Simulation summary

Within PBE0@PBE, a sheet of HfSSe (two monolayers in the same orientation, selenium above sulfur) is found to have a calculated E_gap of 2.25 eV.
the zirconium platinum cobalt silicide Zr2PtCo3Si4 in P-4m2, No. 115 was studied in HISS, where its calculated E_gap equals 0.00 eV.
Cu2PdAuSn2 in P4/nmm (2 + 2 superlattice) was studied in HSE, where its calculated E_gap equals 0.00 eV.
A sheet of PbAt2 (two stacked monolayers, same orientation, astatine above deeper-lying astatine) was studied in HISS+SOC, where its calculated E_gap equals 1.16 eV.
Mg2SnSiN4 in Cm (1 + 1 superlattice) was studied in DSH, where its calculated E_gap equals 3.18 eV.
Within AM05, the yttrium cobalt ruthenium germanide Y2Co3RuGe4 in P-4m2, No. 115 is found to have a calculated E_gap of 0.00 eV.
β1-Ni3Si was studied in LDA, where its calculated E_gap equals 0.00 eV. Experimentally, it has a band gap of 0 eV (metallic, no gap).
CsRb3Pt2Bi2Sb2 in Cm, No. 8 (superlattice period 2 + 2) was studied in PBE0, where its calculated E_gap equals 1.67 eV.
Within BEEF-vdW, ZnCN2 in R-3m, No. 166 is found to have a calculated E_gap of 2.15 eV. In experiments on ZnCN2 (I-42d), the band gap is 4.32 eV (indirect gap).
Ba3SrCa4Sn2Si2 in P1 (2 + 2 superlattice) was studied in HSE, where its calculated E_gap equals 0.71 eV.
MoWAg2CuAl3 in P4mm (1 + 1 superlattice) was studied in GGA-PBEsol, where its calculated E_gap equals 0.00 eV.
Within r²SCAN, the scandium cobalt boride ScCo3B2 in P6/mmm, No. 191 is found to have a calculated E_gap of 0.00 eV.
Within AM05, the titanium niobium silicide Ti3Nb3Si2 in Pmm2, No. 25 (superlattice period 1 + 1) is found to have a calculated E_gap of 0.00 eV.
Within HISS, a sheet of tin zinc sulfide SnZnS2 (double layer, interlayer rotation 180°, S–S eclipsed across the interface) is found to have a calculated E_gap of 0.00 eV.
Cs3RbK2Bi2 in P3m1 was studied in r2SCAN+rVV10, where its calculated E_gap equals 0.25 eV.
Within HSE, the scandium gallium niobium oxide ScGaNb2O8 in P2, No. 3 (superlattice period 1 + 1) is found to have a calculated E_gap of 4.68 eV.
ScTiAu2 in P2/m (2 + 2 superlattice) was studied in r²SCAN, where its calculated E_gap equals 0.00 eV.
the Ta-W-Ti-Al compound Ta4W2TiAl in P4/mmm, No. 123 (superlattice period 1 + 1) was studied in r²SCAN, where its calculated E_gap equals 0.00 eV.
Within r²SCAN, the Pt-Ni-Cu compound Pt4NiCu3 in P4/mmm, No. 123 is found to have a calculated E_gap of 0.00 eV.
CdCoNiIn in F-43m was studied in WC (remark: not the ground state), where its calculated E_gap equals 0.00 eV.
Within rVV10, HfNbS2Te2 in P3m1, No. 156 is found to have a calculated E_gap of 0.00 eV.
Within GGA-PBEsol, the Ti-Fe-Ir compound Ti4Fe3Ir in P4/mmm, No. 123 is found to have a calculated E_gap of 0.00 eV.
the Cr-Ru-Zn compound CrRu2Zn2 in I4/mmm, No. 139 was studied in HSE, where its calculated E_gap equals 0.00 eV.
Within GGA-PBEsol, the Pt-Sn-Pb compound Pt10SnPb in Pmmm, No. 47 (superlattice period 1 + 1) is found to have a calculated E_gap of 0.00 eV.